Formula; Space group; System; Method; Result; expt.
CaMo3P; No. 129; -; DFT-r2SCAN; formation energy from the elements -0.38 eV/atom; -
Cu7O6; P2/m; -; DFT-r2SCAN; volume per atom 10.9 Å3/atom; -
LiMnO2; No. 122; -; DFT-HSE06; "maximum atomic magnetic moment μ_max 3.16 μ_B; J_s 0.00 T; energy by which FM order is favored over the best competing order -71 meV per magnetic atom"; LiMnO2 (Pmmn): ordered moment = 3.69 μB (for Mn, 11 K, neutron powder diffraction)
WMoO5; P-1; -; r²SCAN+rVV10; formation energy from the elements -2.24 eV/atom; -
BeAlAsTe; No. 31; -; r²SCAN+rVV10; B_0 68 GPa; -
CdZnGe2As4; No. 82; -; DFT-r2SCAN; B_0 65 GPa; -
cubic spinel Zn2SiO4; -; -; DFT-HSE06; net spin moment 0.00 μB per atom; -
PtCu2P2; No. 2; -; r²SCAN+rVV10; net spin moment 0.00 μB per atom; -
NbFeGe; P4/nmm; double counting: fixed, bands: pbesol, kelvin: 600; PBEsol+DMFT at 600 K with a fixed double counting; share of the density of states projected onto magnetic ions at the poorer gap edge in dynamical mean-field theory (0 if there is no gap or a wide band sets it) 0.00 %; -
Al2B5; No. 47; spin-paired calculation; DFT-r2SCAN; "ρ 2.91 g/cm³; atomization energy per atom 5.46 eV/atom; Fermi-level density of states 0.14 per eV per atom"; -
Co3Ir4Sb; No. 123; -; DFT-r2SCAN; B_0 244 GPa; -
Cu2SiO3; No. 1; -; DFT-r2SCAN; net spin moment 0.00 μB per atom; -
CuSi2; No. 63; -; DFT-r2SCAN; net spin moment 0.00 μB per atom; -
SrF2; No. 186; -; DFT-r2SCAN; B_0 46 GPa; SrF2 (fluorite, Fm-3m): bulk modulus = 69.87 GPa (single crystal, from stiffness constants)
BP3N6; No. 1; -; DFT-r2SCAN; formation energy from the elements -0.55 eV/atom; -
Ni2BeAlAs; No. 156; -; DFT-r2SCAN; net spin moment 0.00 μB per atom; -